compound, space group, case, method, remark, result, measured
orthorhombic YAlO3 (yttrium aluminum oxide), Pnma, -, PBE0, -, energy of formation -3.5 eV/atom, "formation enthalpy = -1813.4 kJ/mol (perovskite, 298 K)"
tetragonal Nb5Sb4 (niobium antimonide), I4/m, -, PBEsol, -, density 8.48 g/cm³; energy above competing phases -13 meV/atom; states at Fermi level 0.47 per eV per atom, density = 8.17 g/cm³
tetragonal Ag2BeSnSe4 (silver beryllium tin selenide), I-4, -, "a photodiode's simulation (drift-diffusion, with HSE06's gap and carriers and r²SCAN's spectrum)", -, photodiode bandwidth 14.96 GHz; bandwidth-efficiency product 7.05 GHz; saturation current density 5662.1 A/cm², -
MgSn(BO3)2, R-3, -, r2SCAN, -, lattice thermal conductivity in its best direction at 300 K by the Boltzmann equation in r2SCAN 17.71 W/(m K), -
monoclinic ZnN6, P2_1/c, -, HSE06+D3, -, net moment 0.0 μB/atom, -
chalcopyrite AlGaN2, -, -, HSE06+D3, with a line 95% as strong at 613 cm⁻¹, frequency of the strongest Raman line in HSE06 679 cm⁻¹, -
B3 MgTe, -, -, Boltzmann equation in r²SCAN+rVV10, -, "share of the lattice thermal conductivity that is tunnelling between modes at 300 K by the Boltzmann equation in r2SCAN 0.73 %; ratio of the best direction's lattice thermal conductivity to the worst's at 300 K by the Boltzmann equation in r2SCAN 1.00; lattice thermal conductivity in its worst direction at 300 K by the Boltzmann equation in r2SCAN 15.24 W/(m K); mean width of the phonons, as a share of their frequency, at 300 K by the Boltzmann equation in r2SCAN 0.83 %; mean lattice thermal conductivity at 300 K by the Boltzmann equation in r2SCAN 15.24 W/(m K)", -
tetragonal Ta4Ru intermetallic, I4/m, -, r2SCAN, -, density 16.10 g/cm³; energy above competing phases 8 meV/atom; cohesive energy 7.88 eV/atom; states at Fermi level 0.57 per eV per atom, -
monoclinic MgSrLiSiN3, C2/m, (110) facet, r2SCAN, -, surface energy 1.2 J/m2, -
triclinic CrHf2O6 (chromium hafnium oxide), P-1, -, r²SCAN+U, -, bulk modulus 232 GPa, -
tetragonal Mn6FeCo intermetallic, P4/mmm, (201) facet, r2SCAN, -, surface energy 2.0 J/m2, -
hexagonal Co5Si3 (cobalt silicide), P6_3/mcm, -, r2SCAN, -, largest atomic moment 1.06 μB; magnetisation 0.63 T; size of the spin polarisation at Fermi level 53 %; lead of parallel spins over the best other order 31 meV per magnetic atom, -
cubic Sc3MoO6 (scandium molybdenum oxide), Ia-3, -, HSE06, -, calculated band gap 3.1 eV, -
orthorhombic ScGdO3, -, -, r2SCAN, -, volume 12 Å³/atom, volume = 12.47 Å³/atom (diffraction)
orthorhombic AuAsS, Pca2_1, -, HSE06, -, calculated least direct gap 1.18 eV; calculated band gap with spin-orbit coupling 0.86 eV, -
orthorhombic NiTeO3, Pnma, -, HSE06, with a line 81% as strong at 583 cm⁻¹, frequency of the strongest infrared line in HSE06 620 cm⁻¹, -